First-principles data

ScZn₂ (space group P3̄m1) / PET-OMAD-S (machine-learned potential) / volume 16.3 Å³/atom
MgAl₂TiO₆ (space group R3) / BEEF-vdW / volume 9.6 Å³/atom
anticotunnite Li₂O, +1% uniaxial strain along [010] / rigid-ion Morse (force field) / volume 7.8 Å³/atom; vs experiment: unstrained Li2O (Fm-3m): volume 8.18 Å³/atom (diffraction)
CoSi (space group Pnma) / r²SCAN / volume 11.4 Å³/atom
Sr₄Cd (space group Pm3̄m) / GGA-PBEsol / volume 50.6 Å³/atom
Ti₃Ir₂CuGa₂Al (space group Amm2) / r²SCAN / volume 14.7 Å³/atom
Ta₄N₃ (space group I4/mmm), +0.8% uniaxial strain along [001] / GGA-PBEsol / volume 11.6 Å³/atom
Rb₂MgZnSTe₂ (space group Cm) / LDA / volume 30.8 Å³/atom
4H-SnS₂ (space group P6₃mc), at 3 GPa / r2SCAN+rVV10 / volume 21.4 Å³/atom
FeRh₂In (space group P4/mmm), at 3 GPa / r²SCAN / volume 14.7 Å³/atom
VRu₃ (space group P6₃/mmc) / r2SCAN+SOC / volume 13.4 Å³/atom
TaNb₂WO₆ (space group R3) / r2SCAN+D3(BJ)-ATM / volume 11.2 Å³/atom
BaZnTe₂O₇ (space group Ama2) / GGA-PBEsol / volume 14.1 Å³/atom; vs experiment: volume 14.12 Å³/atom (296 K, diffraction)
Nb₆VAl (space group Cmmm) / r²SCAN / volume 17.2 Å³/atom
MgLa₂Zn₃Al₄ (space group P4̄m2) / r2SCAN+SOC / volume 20.8 Å³/atom
GaAl2N3 (space group I-4m2), at 3 GPa / GGA-PBEsol / volume 10.6 Å³/atom